DFT results

| Compound | Symmetry | Case | Functional | Remark | Result | measured |
|---|---|---|---|---|---|---|
| Pd$_2$TiSb | P4/mmm, No. 123 | - | r²SCAN | - | ρ(300 K) 28.0 micro-ohm cm | - |
| NbTiMo4 | Cmm2 | - | r²SCAN | - | density of states within about 0.2 eV of the Fermi energy 0.786 states/eV per atom; orientationally averaged unscreened plasma frequency 6.430 eV; direction-averaged resistivity scaling figure of merit (ρ$_{0λ}$) 7.540 10⁻¹⁶ Ω m² | - |
| TiPt2Se5Te | Cm | at 6 GPa | rVV10 | - | minimum optical phonon frequency ω$_{min}$ at the Γ point (imaginary modes negative) 53.06 cm^-1 | - |
| α-oxygen | C2/m, No. 12 | at 3 GPa | r2SCAN+D3(BJ) | - | maximum local spin moment 0.832 Bohr magnetons | - |
| CdZnSi$_2$P$_3$As | P1, No. 1 | - | PBEsol | - | v$_L$ (polycrystal) 5.894 km/s; aggregate shear-wave velocity V$_S$ 3.297 km/s; θ$_D$^el 399.8 K | - |
| Nb$_2$AsP | Pc, No. 7 | +3.6% shear strain between [100] and [010] | PET-OMat-S+D3(BJ) (machine-learned potential) | - | minimum optical phonon frequency ω$_{min}$ at the Γ point (imaginary modes negative) 134.4 cm^-1 | - |
| Ga$_2$MgSe$_2$STe | P1, No. 1 | - | HSE06 | doubtful: it includes the strain energy of another functional's geometry | ΔH$_{mix}$ relative to MgGa$_2$Se$_3$Te (P1) and MgGa$_2$S$_3$Te (P1) 2.906 meV atom⁻¹ | - |
| theta-TaN | P-6m2 | +0.75% biaxial strain in the (10-10) plane | r²SCAN | - | density of states within about 0.2 eV of the Fermi energy 0.027 states/eV per atom; elastic strain energy 3.004 meV atom⁻¹; avg. in-plane stress (+ = tension) 5.942 GPa | - |
| AlHg$_3$La | I4mm, No. 107 | +0.5% biaxial strain in the (001) plane | r²SCAN | - | a 4.655 Å; length of lattice vector c 11.19 Å; density 10.51 g/cm3; ⟨d$_{NN}$⟩ 2.779 Å; minimum first-shell distance around La 3.491 Å; maximum distance from La to its first-shell neighbors 3.731 Å | - |
| Mo$_3$W$_2$ | Fmmm, No. 69 | - | GAM | - | density of states within about 0.4 eV of the Fermi energy 0.525 states/eV per atom | - |
| MgCN$_2$ (magnesium carbodiimide) | Pnma, No. 62 | - | PBEsol | without LO-TO splitting | top zone-centre optical mode 2145 cm^-1 | - |
| MoCrN | P4/nmm | on the lattice of NbCrN | HSE12s | without LO-TO splitting | top zone-centre optical mode 550 cm^-1 | - |
| HfSr$_2$S$_4$ | Pbam, No. 55 | +1% uniaxial strain along [010] | LDA | - | calculated VBM–CBM gap 1.34 eV | - |
| AlNb2C2 | Immm | on the lattice of ZrNb2C2 | r²SCAN | without LO-TO splitting | top zone-centre optical mode 552 cm^-1 | - |
| AuScSe$_2$ | P$\bar{3}$m1, No. 164 | - | HSE06 | - | calculated E$_g$^dir 1.505 eV | - |
| KTaO3 | Pm-3m | +1% uniaxial strain along [111] | r²SCAN | - | a 3.996 Å; density 6.975 g/cm3; ⟨d$_{NN}$⟩ 2.161 Å; minimum first-shell distance around Ta 1.998 Å; maximum distance from Ta to its first-shell neighbors 1.998 Å; avg. transverse strain ε$_T$ -0.277 % | unstrained KTaO3 (cubic, Pm-3m): a = 3.98 Å, density 7.015 g/cm³ (single crystal) |
| SiO$_2$ (silicon(IV) oxide) | Ibam, No. 72 | -1.2% biaxial strain in the (010) plane | rev-vdW-DF2 | - | calculated E$_g$^dir 5.819 eV | unstrained SiO2 (P42/mnm): optical gap 8.75 eV (single crystal, 290 K, optical absorption threshold) |
| W$_2$SiGe$_3$ | C2, No. 5 | on the lattice of Ti2SiGe3 | SCAN | - | density of states within about 0.2 eV of the Fermi energy 0.367 states/eV per atom | - |
| Co$_6$SiGe$_2$ | P$\bar{6}$2m, No. 189 | - | PBEsol | - | ΔH$_f$ -0.24 eV atom⁻¹ | - |
| Pb3Te4 | R-3m | - | r2SCAN+SOC | - | density of states within about 0.2 eV of the Fermi energy 0.633 states/eV per atom | - |
| SnSi$_3$ | P$\bar{3}$m1, No. 164 | at 1.5 GPa | r²SCAN | - | relative volume change -1.860 % | - |
| Ag$_2$RbKCs$_2$P$_2$ | Pm, No. 6 | - | r²SCAN | - | average high-frequency dielectric constant 5.925; zero-frequency electronic refractive index (directional average) 2.434 | - |
| MoMn$_3$ | Immm, No. 71 | -2.4% biaxial strain in the (001) plane, other dimensions held | PBEsol | - | minimum optical phonon frequency ω$_{min}$ at the Γ point (imaginary modes negative) 147.3 cm^-1 | - |
| Zn$_3$Cd$_3$S$_2$Se$_4$ | P3m1, No. 156 | +1.6% uniaxial strain along [1-100], other dimensions held | PBEsol | - | minimum optical phonon frequency ω$_{min}$ at the Γ point (imaginary modes negative) 25.03 cm^-1 | - |